Computed values

Task: estimate the r2SCAN result for tetragonal Cs2ZnAlAs2Br (I-4m2, tetragonal) (temperature: 300).
Answer: κL,c(300 K) from DFT (r2SCAN) + phonon BTE 0.66 W/mK

Task: estimate the r2SCAN result for rutile hafnium oxide (temperature: 300).
Answer: κL,c(300 K) from DFT (r2SCAN) + phonon BTE 34.50 W/mK
Experiment gives HfO2 (monoclinic, P21/c) a thermal conductivity of 1.14 W/(m K).

Task: estimate the r2SCAN result for hexagonal NaReN2 (P63/mmc, hexagonal) (temperature: 300).
Answer: κL,c(300 K) from DFT (r2SCAN) + phonon BTE 8.95 W/mK

Q: What does r2SCAN give for monoclinic AgGa2Si2As5 (C2, monoclinic) (temperature: 300, grain: 50)?
A: The κL,c(300 K) from DFT (r2SCAN) + phonon BTE is 8.36 W/mK and the ratio of polycrystalline to single-crystal lattice thermal conductivity for 50 nm grains at 300 K in r2SCAN is 29 %.

Task: estimate the r2SCAN result for MgNiO3 (R-3) (temperature: 300).
Answer: κL,c(300 K) from DFT (r2SCAN) + phonon BTE 18.63 W/mK and ratio of lattice thermal conductivity to coefficient of linear thermal expansion at 300 K (r2SCAN) 3.55 MW/m

Task: estimate the r²SCAN+rVV10 result for tetragonal MgAl2SiP4 (I-42m, tetragonal) (temperature: 300).
Answer: κL,c(300 K) from DFT (r2SCAN) + phonon BTE 43.06 W/mK

Task: estimate the r2SCAN result for monoclinic Y8Pt8O27 (C2, monoclinic) (temperature: 300, grain: 50).
Answer: κL,c(300 K) from DFT (r2SCAN) + phonon BTE 14.05 W/mK and ratio of polycrystalline to single-crystal lattice thermal conductivity for 50 nm grains at 300 K in r2SCAN 27 %

Task: estimate the r2SCAN result for orthorhombic ZnBe2O3 (Cmc21, orthorhombic) (temperature: 300).
Answer: κL,c(300 K) from DFT (r2SCAN) + phonon BTE 34.16 W/mK

Q: What does r2SCAN give for hexagonal AlIrO3 (P63/mmc, hexagonal) (temperature: 300)?
A: The κL,c(300 K) from DFT (r2SCAN) + phonon BTE is 38.98 W/mK.

Task: estimate the r2SCAN result for AgCuZn2Au2Si2Te8 (P2).
Answer: κL,c(300 K) from DFT (r2SCAN) + phonon BTE 0.37 W/mK

Q: What does r2SCAN give for SnGe2O6 (P-31m) (temperature: 300)?
A: The κL,c(300 K) from DFT (r2SCAN) + phonon BTE is 31.64 W/mK.

Task: estimate the r2SCAN result for hexagonal PbDyBi3Si3O13 (P63, hexagonal) (temperature: 300).
Answer: κL,c(300 K) from DFT (r2SCAN) + phonon BTE 0.95 W/mK

Task: estimate the r²SCAN+rVV10 result for monoclinic Sr2GeI2 (P21/m, monoclinic) (temperature: 300).
Answer: κL,c(300 K) from DFT (r2SCAN) + phonon BTE 0.62 W/mK

Q: What does r2SCAN give for tetragonal MgZnS2 (I-42d, tetragonal) (temperature: 300)?
A: The κL,c(300 K) from DFT (r2SCAN) + phonon BTE is 15.42 W/mK.

Q: What does r2SCAN give for orthorhombic Rb5SnP3 (Pnma, orthorhombic) (temperature: 300)?
A: The κL,c(300 K) from DFT (r2SCAN) + phonon BTE is 0.38 W/mK.

Q: What does r²SCAN+rVV10 give for NaInSb2 (P-421m) (temperature: 300)?
A: The κL,c(300 K) from DFT (r2SCAN) + phonon BTE is 0.56 W/mK.

Q: What does r2SCAN give for tetragonal BaLa2ZnO5 (I4/mcm, tetragonal) (temperature: 300)?
A: The κL,c(300 K) from DFT (r2SCAN) + phonon BTE is 2.82 W/mK.

Task: estimate the r²SCAN+rVV10 result for cubic Mg3HgPo4 (P-43m, cubic) (temperature: 300).
Answer: κL,c(300 K) from DFT (r2SCAN) + phonon BTE 0.80 W/mK

Q: What does r2SCAN give for ZnAl2SiN4 (Pmn21) (temperature: 300, grain: 20)?
A: The κL,c(300 K) from DFT (r2SCAN) + phonon BTE is 74.45 W/mK.

Q: What does r2SCAN give for tetragonal BeSiN2 (beryllium silicon nitride) (P-4m2, tetragonal) (temperature: 300, grain: 20)?
A: The κL,c(300 K) from DFT (r2SCAN) + phonon BTE is 173.52 W/mK.

Q: What does r²SCAN+rVV10 give for cubic K4Sr28Sn11Bi28 (P23, cubic) (temperature: 300)?
A: The κL,c(300 K) from DFT (r2SCAN) + phonon BTE is 0.29 W/mK.

Task: estimate the r²SCAN+rVV10 result for orthorhombic MgBeS2 (Pna21, orthorhombic) (temperature: 300).
Answer: κL,c(300 K) from DFT (r2SCAN) + phonon BTE 17.80 W/mK

Q: What does r2SCAN give for half-Heusler titanium nickel tin?
A: The κL,c(300 K) from DFT (r2SCAN) + phonon BTE is 17.69 W/mK.
Experiment gives TiNiSn (F-43m) a thermal conductivity of 6.9 W/(m K) (half-Heusler, 298 K, cast, lattice part, electronic part subtracted by Wiedemann-Franz).

Task: estimate the r2SCAN result for trigonal GaSiCN (P3m1, trigonal) (temperature: 300).
Answer: κL,c(300 K) from DFT (r2SCAN) + phonon BTE 172.82 W/mK

Q: What does r2SCAN give for Ag2InGaTe3Se (P1) (temperature: 300)?
A: The κL,c(300 K) from DFT (r2SCAN) + phonon BTE is 1.15 W/mK.

Task: estimate the r2SCAN result for orthorhombic ZnSiN2 (Pna21) (temperature: 300, grain: 20).
Answer: κL,c(300 K) from DFT (r2SCAN) + phonon BTE 60.21 W/mK

Q: What does r²SCAN+rVV10 give for orthorhombic MgAlAsSe (Pmn21, orthorhombic) (temperature: 300)?
A: The κL,c(300 K) from DFT (r2SCAN) + phonon BTE is 21.69 W/mK.

Q: What does r2SCAN give for tetragonal PtSe (P42/mmc, tetragonal) (temperature: 300)?
A: The κL,c(300 K) from DFT (r2SCAN) + phonon BTE is 34.51 W/mK and the increase in κL from natural abundance to isotopically pure at 300 K in r2SCAN is 2.6 %.

Q: What does r2SCAN give for chalcopyrite cadmium germanium arsenide (temperature: 300)?
A: The κL,c(300 K) from DFT (r2SCAN) + phonon BTE is 7.36 W/mK.
Experiment gives it a thermal conductivity of 4 W/(m K) (polycrystal, 300 K).

Q: What does r2SCAN give for wurtzite ZnS (P63mc) (temperature: 300)?
A: The κL,c(300 K) from DFT (r2SCAN) + phonon BTE is 37.37 W/mK.
As measured, ZnS (cubic, F-43m) has a thermal conductivity of 0.27 W/(cm K) (300 K).

Task: estimate the r2SCAN result for rhombohedral Ca6Mg(CO3)7 (R-3, rhombohedral) (temperature: 300).
Answer: κL,c(300 K) from DFT (r2SCAN) + phonon BTE 1.55 W/mK

Task: estimate the r2SCAN result for Mg2InSbN4 (I-42m) (temperature: 300).
Answer: κL,c(300 K) from DFT (r2SCAN) + phonon BTE 46.24 W/mK